1. SnSe2 in Fd-3m: r2SCAN+SOC (remark: The undoped crystal's own electrons and holes change the coefficient by 10 μV/K or more up to 10¹⁹ per cm³ at 600 K and up to 10²⁰ at 900 K, and the second set's often at heavier doping and lower temperature too. Those values, of which some even have their sign reversed, hang on the gap, and on giving electrons and holes the same relaxation time. r2SCAN usually makes a gap too narrow. HSE06 gives these bands a gap of 0.92 eV) intrinsic Seebeck coefficient at 300 K with DOS scattering -920 uV/K, intrinsic Seebeck coefficient at 600 K with DOS scattering -482 uV/K, intrinsic Seebeck coefficient at 900 K with DOS scattering -335 uV/K
2. AgIn₂AsTe₂ in I-4m2, #119: r2SCAN+rVV10 ⟨ωph⟩ 116 1/cm, Debye characteristic temperature from the first moment of the phonon spectrum 223 K, largest frequency gap in the phonon band structure 16 1/cm, zero-point energy correction 21.6 meV/atom, mass-specific isochoric heat capacity at 298 K 0.217 J g⁻¹ K⁻¹
3. MnGa₂Te₃S in P1, #1: r2SCAN+rVV10 averaged Mn self-IFC 94 N/m, averaged Ga self-IFC 136 N/m, averaged Te self-IFC 112 N/m, averaged S self-IFC 124 N/m
4. Ba2Mg3H10 in C2/m, electrons: r2SCAN+SOC Seebeck coefficient α for a doping density of 1e+18/cm³ at 900 K -643 uV/K, Seebeck coefficient α for a doping density of 1e+19/cm³ at 900 K -445 uV/K, Seebeck coefficient α for a doping density of 1e+20/cm³ at 900 K -251 uV/K, Seebeck coefficient α for a doping density of 1e+21/cm³ at 900 K -91 uV/K
5. Mg₂FeSbO₆ in R3, #146: r2SCAN+U enthalpy of formation -2.26 eV per atom
6. TlTmTe2 in R-3m: r2SCAN and r2SCAN+rVV10 static εr 20.3
7. orthorhombic CaTiO3 in Pnma: r2SCAN (remark: has imaginary modes) ion-clamped dielectric constant 5.64, refractive index 2.38, birefringence magnitude 0.013, normal-incidence reflectance below the band gap 0.166, electronic polarizability αe 8.08 Å³ per formula unit, frequency of the highest polar LO mode 778 1/cm [observed: electronic permittivity = 5.7 (single crystal, infrared reflectivity fit), refractive index = 2.35 (average index), size of the birefringence = 0.017 (perovskite, at 589 nm)]
8. Tl₂CrO₄ in C2/m, #12: r2SCAN ion-clamped dielectric constant 4.58, lattice contribution to the static dielectric constant 14.5, refractive index 2.14, birefringence magnitude 0.126, normal-incidence reflectance below the band gap 0.132, electronic polarizability αe 16.2 Å³ per formula unit